Computed values

Sn4As3P (space group Pm-3m), Se_{P} defect, 1 in 4 by PBE (remark: doubtful) -> substitution energy -0.99 eV
Fe2Co (space group Fmmm), (010) surface, 6.0 Å film by PBEsol -> surface energy 2.75 J/m²
Ge4S2SeTe, neutral V_{Ge} defect (next to 2 S and 1 Te) in a sheet, 32-atom cell, from the pure elements by r²SCAN+rVV10 (remark: doubtful: it includes the strain energy of another functional's geometry) -> formation energy 0.15 eV
hafnium oxysulfide (space group P213), (001) face, 11.3 Å film by PBEsol -> surface energy 1.65 J/m²
lithium metatitanate (space group Immm), (010) face, 7.9 Å film by MACE-MPA-0 (machine-learned potential) -> surface energy 0.49 J/m²
Hf3CN2 (space group Immm) by PET-OMat-S (machine-learned potential) -> formation energy -1.59 eV per atom
InGaMgO4 (space group R3m), (11-20) surface, 5.0 Å film by PBEsol -> electron affinity 4.23 eV
zinc silicate-II, neutral Li_{i} defect, 28-atom cell by r2SCAN (remark: doubtful) -> net spin moment of the cell 0.176 μB, largest spin moment on one atom 0.006 μB
Sn2Ta2O7 (space group Fd-3m) by LDA -> calculated band gap 1.45 eV
ZrGe2Si3N8 (space group C2/m) by PBE (remark: doubtful: the cell and its end members may not have kept one structure) -> energy of mixing from Ge3Si3N8 and Zr3Si3N8 in the R-3m structure 62.79 meV/atom
SnSi5C6 (space group P31m), neutral C_{Si} defect (site 2 of 2), 36-atom cell, from the pure elements by SevenNet-l3i5+D3(BJ) (machine-learned potential) -> formation energy 3.65 eV
LiPt6Pd (space group P4/mmm), Cd_{Li} defect, 1 in 4 by PBE -> lattice constant a 3.935 Å, lattice constant c 7.887 Å, mean distance from the doped site to its 12 nearest neighbours 2.816 Å, change in volume per atom 1.711 %
wurtzite indium(III) antimonide, (10-10) face, 12.1 Å film by WC (remark: doubtful: it includes the strain energy of another functional's geometry) -> surface energy 0.35 J/m²
cadmium indium sulfide (space group Ama2) by PET-MAD-S 1.6 (machine-learned potential) -> formation energy -0.78 eV per atom
Sn2Si4C3Ge3 (space group P3m1), In_{Sn} defect (4-fold site), 1 in 6 by r2SCAN -> lattice constant a 3.641 Å, lattice constant c 18.25 Å, mean distance from the doped site to its 4 nearest neighbours 2.278 Å, change in volume per atom -0.435 %
TaRu3 (space group Pm-3m) by PBE -> density of states within about 0.4 eV of the Fermi level 1.115 states/eV per atom
LaYAl2O6 (space group R32), neutral La_{Y} defect, 40-atom cell by PBEsol -> mean outward shift of the defect site's first shell of neighbours 0.114 Å, largest shift of a host atom 0.114 Å
Ge2SSe (space group Pmc21), sheet, 3 layers by rVV10 -> calculated band gap 1.11 eV [lab value: bulk Ge2SSe (alloy, Pnma): band gap 1.38 eV (polarised absorption and photoreflectance)]
Zr2HfSiO8 (space group Cmmm) by PBE0@PBE -> calculated widest gap near the Fermi level 5.117 eV, calculated gap between filled and empty levels 5.117 eV
GdErV2O8 (space group I-4m2) by HSE06 -> net magnetic moment 0.83 μB per atom
Mg2GeSiO6 (space group R3) by PBEsol -> lattice constant a 4.872 Å, lattice constant c 13.67 Å
LiAu2 (space group P-3m1), neutral Li_{i} defect, under +1.2% of biaxial strain in the (0001) plane ({111} on the underlying cubic axes), 27-atom cell by PBEsol -> density of states within about 0.4 eV of the Fermi level 0.241 states/eV per atom
PdNiGeSi (space group Pmn21), (100) face, 6.9 Å film by PBE -> work function 4.55 eV
InGa2N3 (space group Cmc21), Si_{Ga} defect (site 2 of 2), 25% Si by PBE -> lattice constant a 3.272 Å, lattice constant b 17.68 Å, lattice constant c 5.352 Å, mean distance from the doped site to its 4 nearest neighbours 1.836 Å, change in volume per atom -1.408 %
Zn2SSe (space group P-4m2), neutral Zn_{i} defect, 32-atom cell, from the pure elements by PET-OMat-S (machine-learned potential) -> formation energy 2.98 eV
VCr2O6 (space group P42/mnm), (001) surface, 8.6 Å film by PBEsol -> work function 4.51 eV
wurtzite gallium(III) arsenide, (11-20) face, 6.1 Å film by PBE0@PBE -> electron affinity 3.89 eV [lab value: GaAs (F-43m): electron affinity 4.07 eV (300 K)]
BaCa2F6 (space group P-3m1), (10-10) face, 3.5 Å film by HSE06@PBE -> ionization potential 9.67 eV
Fe3Sn (space group P63/mmc) by LDA (VWN) -> density of states within about 0.2 eV of the Fermi level 0.737 states/eV per atom, spin polarisation near the Fermi level -20.27 %, largest spin moment on one atom 2.143 μB [lab value: ordered moment 2.2 μB (for Fe, saturation magnetisation)]
MoSi2-type Zr2Pd (space group I4/mmm), (100) surface, 6.6 Å film by WC -> work function 3.47 eV
titanium monosilicide (space group Cmmm) by PBE -> density of states within about 0.2 eV of the Fermi level 0.571 states/eV per atom, mean Fermi velocity 4.143 10⁵ m/s
Ge3SnSi2N8 (space group Pm) by PBEsol -> mean distance from Si to its 4 nearest neighbours 1.769 Å, mean distance from Sn to its 4 nearest neighbours 1.985 Å